DFT results

[r2SCAN meta-GGA] Mn3Si (trimanganese silicide) [P63/mmc] (remark: not the ground state; doubtful): V/N = 13 Å³ per atom [observed: Mn3Si (Fm-3m): volume = 11.71 Å³/atom (diffraction)]
[DFT (PBEsol)] AlHfTi6 [P-6m2]: V/N = 17 Å³ per atom